Fe2(SO4)2F3 (P-1) was studied in r2SCAN+U, where its formation energy per atom equals -1.69 eV atom⁻¹. Within r2SCAN+rVV10, Ni3CdN (#221) is found to have a volume of 11.0 Å^3/atom. Measurements on it find a volume of 11.40 Å³/atom (diffraction). Within optB86b-vdW, AcSiI (P-3m1) is found to have a net magnetization of 0.00 μB per atom. cubic Tl2HfCl6 (Fm-3m) was studied in PBE, where its calculated density equals 4.89 g/cm³, its energy above the convex hull of competing phases equals -60 meV/atom and its E_coh equals 3.68 eV atom⁻¹. In experiments on it, the density is 5.25 g/cm³. Be (P63/mmc) (no spin) was studied in PBE, where its calculated energy band gap equals 0.00 eV. When Be (α) is measured, the band gap is 0 eV (a metal, no gap). Mn5Be4Ga3 (#123) was studied in r2SCAN+rVV10, where its calculated density equals 6.36 g/cm³, its energy above the convex hull of competing phases equals 115 meV/atom, its E_coh equals 3.63 eV atom⁻¹ and its total DOS at the Fermi energy equals 0.37 per eV per atom. YZrFe8B2 (P6/mmm) was studied in r2SCAN, where its net magnetization equals 1.36 μB per atom. RbIO3 (#160) was studied in PBE, where its volume equals 20.0 Å^3/atom. Experiment gives RbIO3 (Pm-3m) a volume of 18.47 Å³/atom (diffraction). LiErS2 (#166) was studied in rev-vdW-DF2, where its volume equals 19.7 Å^3/atom. Within r2SCAN, NiTeI (#131) (remark: the magnetic order is undecided) is found to have a maximum local moment m_max of 0.28 μ_B, a saturation magnetic polarisation J_s of 0.00 T, a Fermi-level spin polarization magnitude of 0.0 % and an energy advantage of parallel spin alignment over the best alternative arrangement of -4 meV per magnetic atom. ScPtB2 (#62) was studied in r2SCAN, where its volume equals 11.8 Å^3/atom. Zn2FeRuO6 (#146) was studied in r2SCAN+U, where its net magnetization equals 0.20 μB per atom. CoO(OH) (#156) (no spin) was studied in r2SCAN+rVV10, where its calculated density equals 5.02 g/cm³ and its E_coh equals 4.49 eV atom⁻¹. Experimentally, CoO(OH) (R-3m) has a density of 4.72 g/cm³. Within HSE06 with spin-orbit coupling, PtBrCl (#31) is found to have a minimum direct gap minus fundamental gap from HSE06 with spin-orbit coupling of 0.39 eV and a spin–orbit lowering of the HSE06 gap E_g of 0.01 eV. Zr5Pb (#189) was studied in r2SCAN, where its volume equals 23.3 Å^3/atom. BaBiO2Cl (#65) was studied in r2SCAN+rVV10, where its formation energy per atom equals -2.26 eV atom⁻¹. ThTi2Si2C (#59) was studied in r2SCAN, where its volume equals 17.5 Å^3/atom. La2CuTiO6 (#11) was studied in r2SCAN, where its formation energy per atom equals -3.08 eV atom⁻¹. Within r2SCAN+rVV10, CdVAsO6 (Cm) is found to have a modulus of rigidity of 49 GPa and a Young's modulus of 121 GPa. Within r2SCAN, Y12Ga7 (#204) is found to have a net magnetization of 0.00 μB per atom. Within r2SCAN, MnCoPt2 (#123) is found to have a calculated density of 14.86 g/cm³, an energy above the convex hull of competing phases of 36 meV/atom, an E_coh of 5.26 eV atom⁻¹ and a total DOS at the Fermi energy of 0.38 per eV per atom. Within r2SCAN+rVV10, Ni2ZrS4 (#12) is found to have a formation energy per atom of -0.99 eV atom⁻¹. Within PBE, LaTiO3 (R-3c) is found to have a modulus of rigidity of 52 GPa and a Young's modulus of 142 GPa. Within r2SCAN+rVV10, Cd3As2 (#122) is found to have a modulus of rigidity of 20 GPa and a Young's modulus of 53 GPa. Experimentally, Cd3As2 (I41/acd) has a Young's modulus of 49 GPa (polycrystal, ultrasonic wave velocities). Within G₀W₀@r2SCAN, Al3PSe3 (#7) (start: r²SCAN) is found to have a min. E_g^dir (G0W0, r2SCAN start) of 2.89 eV and an offset of the smallest direct gap above the band gap in G0W0 starting from r2SCAN of 0.00 eV. SnO2 (#44) was studied in HSE06, where its net magnetization equals 0.00 μB per atom. MgCuBe (#74) was studied in r2SCAN, where its formation energy per atom equals -0.10 eV atom⁻¹. PbSnAs2 (#156) was studied in r2SCAN, where its modulus of rigidity equals 19 GPa and its Young's modulus equals 48 GPa. Within r2SCAN+U, Fe5(OH)3F7 (P1) is found to have a formation energy per atom of -2.00 eV atom⁻¹. Ag2ScInS4 (#156) was studied in r2SCAN+rVV10, where its formation energy per atom equals -0.99 eV atom⁻¹. BaMn2F6 (#12) was studied in r2SCAN+U, where its net magnetization equals 0.00 μB per atom. Within r2SCAN, LiVN2 (#166) is found to have a calculated density of 4.09 g/cm³, an E_coh of 4.88 eV atom⁻¹ and a total DOS at the Fermi energy of 0.022 per eV per atom.